According to HSE06 hybrid DFT, Rb2ZrCl6 (space group P-3m1, trigonal) has a calculated smallest valence-to-conduction band gap at the same k-point of 4.902 eV.
According to DD-RSH-CAM, elpasolite Cs2KInF6 (space group Fm-3m, cubic) has a calculated smallest valence-to-conduction band gap at the same k-point of 11.71 eV.
At the HSE06 hybrid DFT level, Pb3HgSeTe3 (space group Amm2, orthorhombic) shows a calculated smallest valence-to-conduction band gap at the same k-point of 1.062 eV.
At the DFT-LDA level, BeHgZnS3 (space group Imm2, orthorhombic) (biaxially strained by +0.75% in the (100) plane) shows a calculated smallest valence-to-conduction band gap at the same k-point of 1.032 eV.
According to HSE06 hybrid DFT, ordered Mg0.6Zn0.4O (space group R-3m, rhombohedral) (biaxially strained by +1.6% in the (0001) plane) has a calculated smallest valence-to-conduction band gap at the same k-point of 4.564 eV.
At the HSE06+D3(BJ) level, N2Se3O2 (space group C2/c, monoclinic) shows a calculated smallest valence-to-conduction band gap at the same k-point of 1.295 eV.
At the rMGGAC level, NaS (space group C2/m, monoclinic) shows a calculated smallest valence-to-conduction band gap at the same k-point of 2.166 eV.
According to WC, MgBe7S5Se3 (space group P3m1, trigonal) has a calculated smallest valence-to-conduction band gap at the same k-point of 3.253 eV.
According to HSE06 hybrid DFT, Na2PbSnCl6 (space group R3) has a calculated smallest valence-to-conduction band gap at the same k-point of 4.262 eV.
At the r2SCAN+rVV10 level, LuInAl2O6 (space group P-3m1, trigonal) shows a calculated smallest valence-to-conduction band gap at the same k-point of 3.501 eV.
Experiment gives KTaO3 (Pm-3m) a smallest direct gap of 4.35 eV (single crystal, spectroscopic ellipsometry). According to DFT (PBEsol), KTaO3 (space group Cmmm, orthorhombic) has a calculated smallest valence-to-conduction band gap at the same k-point of 2.797 eV.
At the r2SCAN meta-GGA level, Ba2ZnH6 (space group P-3m1, trigonal) (biaxially strained by +2.4% in the (0001) plane) shows a calculated smallest valence-to-conduction band gap at the same k-point of 1.943 eV.
At the r2SCANh level, KCsLiVTe4 (space group I-4, tetragonal) shows a calculated smallest valence-to-conduction band gap at the same k-point of 1.528 eV.
At the optB88-vdW level, HfTeH2 (space group R-3m, rhombohedral) (remark: doubtful: the gap is so narrow that the bands may be crossed or inverted) shows a calculated smallest valence-to-conduction band gap at the same k-point of 0.503 eV.
According to DD-RSH-CAM, InB3N4 (space group Cm, monoclinic) has a calculated smallest valence-to-conduction band gap at the same k-point of 2.120 eV.
According to r2SCAN meta-GGA, CsTl2I3 (space group P-3m1, trigonal) has a calculated smallest valence-to-conduction band gap at the same k-point of 3.058 eV.
At the HISS level, InAl3Sb4 (space group R3m) (on the lattice of GaAl3Sb4) shows a calculated smallest valence-to-conduction band gap at the same k-point of 1.863 eV.
At the LC-ωPBE level, Cu2GaBS4 (space group I-4, tetragonal) shows a calculated smallest valence-to-conduction band gap at the same k-point of 7.795 eV, a Voigt–Reuss–Hill shear modulus of 54.83 GPa, a VRH-averaged elastic modulus E of 141.3 GPa, an elastic modulus C11 of 157.5 GPa, an elastic modulus C12 of 81.10 GPa and an elastic modulus C13 of 89.90 GPa.
At the HSE06 hybrid DFT level, Ag2LiInBr2Cl4 (space group P1, triclinic) (fixed Na2LiInBr2Cl4 cell) shows a calculated smallest valence-to-conduction band gap at the same k-point of 3.051 eV.
According to optB88-vdW, MgZn2Sc2O6 (space group R3m) has a calculated smallest valence-to-conduction band gap at the same k-point of 2.630 eV.
According to ωB97X, Sr2ScTaO6 (space group P4/mmm, tetragonal) (fixed Ba2ScTaO6 cell) has a calculated smallest valence-to-conduction band gap at the same k-point of 9.664 eV.
At the HSE06 hybrid DFT level, BeCdO2 (space group I-42d, tetragonal) (P = 4.5 GPa) shows a calculated smallest valence-to-conduction band gap at the same k-point of 3.082 eV.
According to HSEsol, Ba2AuO2Cl (space group R-3m, rhombohedral) has a calculated smallest valence-to-conduction band gap at the same k-point of 3.465 eV.
According to SCAN+rVV10, Be3ZnSeTe3 (space group R3m, rhombohedral) has a calculated smallest valence-to-conduction band gap at the same k-point of 1.940 eV.
According to PBEsol+D3(BJ), CsRb2MgBr5 (space group Immm, orthorhombic) has a calculated smallest valence-to-conduction band gap at the same k-point of 3.744 eV.
At the HSE06 hybrid DFT level, LiVS3 (space group Cm, monoclinic) shows a calculated smallest valence-to-conduction band gap at the same k-point of 2.098 eV.
According to HSE06 hybrid DFT, Ag2HgGeTe4 (space group I-42m, tetragonal) (biaxially strained by +1.5% in the (100) plane) has a calculated smallest valence-to-conduction band gap at the same k-point of 0.193 eV, a total energy per atom referenced to zero strain of 2.291 meV per atom and an average in-plane stress (tensile positive) of 0.700 GPa.
According to SCAN+rVV10, ordered Cs0.2K0.4Rb0.4F (space group C2/m, monoclinic) (-2% [001] uniaxial strain) has a calculated smallest valence-to-conduction band gap at the same k-point of 6.382 eV.
According to SCAN, TiSiO4 (space group P63mc) has a calculated smallest valence-to-conduction band gap at the same k-point of 4.632 eV.
At the DFT (PBEsol) level, LaLu3O6 (space group Pmn2_1, orthorhombic) (biaxially strained by +1% in the (100) plane) shows a calculated smallest valence-to-conduction band gap at the same k-point of 2.421 eV.
As measured, N2 (Pa-3) has an optical gap of 8.5 eV (film, 6 K, VUV absorption). At the rVV10 level, alpha-N (space group Pa-3, cubic) shows a calculated smallest valence-to-conduction band gap at the same k-point of 7.170 eV.
According to optB86b-vdW, ScBiO3 (space group C2/m) has a calculated smallest valence-to-conduction band gap at the same k-point of 2.934 eV.